compound & system & theory & E$_g$ (PBEsol+U+V) [eV] & expt. \\
\hline
titanium dioxide-II & element: Ti & PBEsol+U+V (U and V by linear response) & 3.94 & TiO2 (Pbcn): band gap = 3.18 eV (powder, nanostructure, valence-loss EELS and UV-VIS diffuse reflectance) \\